Simulation summary

| compound | space group | functional | static dielectric constant | observed |
|---|---|---|---|---|
| AsP2O7 | P1 | r²SCAN | 9 | - |
| RbDy2CuSe4 | Cmcm | r2SCAN and r2SCAN+rVV10 | 14 | - |
| scheelite-type ReKO4 | - | r²SCAN | 5 | - |
| Cu3Ga2(SeO3)6 | P21/c | r2SCAN and HSE06 | 8 | - |
| SrP8N14 | Cmcm | r²SCAN | 9 | - |
| langasite-type TaGa3Sr3Si2O14 | - | r²SCAN | 14 | static permittivity 11.8 (langasite type, single crystal, along a, 298 K) |
| monoclinic Cu2O4Se | - | r2SCAN and HSE06 | 7 | - |
| Ba7MnB6O18 | R-3 | r2SCAN+U and HSE06 | 12 | - |
| PbZrO3 | R-3 | r2SCAN and r2SCAN+rVV10 | 18 | PbZrO3 (Pbam): static permittivity 80 (polycrystal, 98% dense, 300 K, infrared reflectivity fit and submillimetre transmission) |
| fluoborite (Mg3BO3F3) | - | r²SCAN | 6 | - |
| AgSc(CO3)2 | C2/c | r²SCAN | 10 | - |
| VInMg2O6 | R3 | r²SCAN | 19 | - |
| NiSb2F8 | C2/c | r2SCAN+U and HSE06 | 6 | - |
| CdCu2SiTe2Se2 | Fmm2 | r2SCAN and r2SCAN+rVV10 | 12 | - |
| CdSbS2Cl | Pnma | r²SCAN | 32 | - |
| PtCaF6 | P-31c | r²SCAN | 5 | - |
| AlAgSiTe4 | I-4 | r2SCAN and r2SCAN+rVV10 | 10 | - |
| Ga2MnTeO8 | Cmmm | r2SCAN+U and HSE06 | 15 | - |
| LuNbO4 | P2/c | r²SCAN | 18 | LuNbO4 (C2/c): static permittivity 17.4 (ceramic, microwave frequency (GHz)) |
| wurtzite CoO | P63mc | r2SCAN+U and HSE06 | 8 | CoO (phase not stated): static permittivity 12.73 (110 K, neutron scattering) |
| Ca2In2S5 | P-3m1 | r2SCAN and r2SCAN+rVV10 | 11 | - |
| Sr2BaTe3 | Immm | r2SCAN and r2SCAN+rVV10 | 11 | - |
| RuMgAgF6 | P-31c | r2SCAN and HSE06 | 5 | - |
| RhCaBa3O6 | R-3c | PBEsol+U | 17 | - |
| BiAgY4S8 | R3m | r2SCAN and r2SCAN+rVV10 | 13 | - |
| WSrN3 | P1 | r²SCAN | 16 | - |
| V3Si2O8 | Pc | r2SCAN+U and HSE06 | 20 | - |
| BaScO2F | P4/mmm | r²SCAN | 61 | - |
| CaY2O4 | Fd-3m | r²SCAN | 13 | - |
| PdFeZr2Sb2 | I-42d | r²SCAN | 29 | - |
| Ag2HfP2O8 | P-3 | r²SCAN | 12 | - |
| AlHoO3 | Pnma | r²SCAN | 16 | - |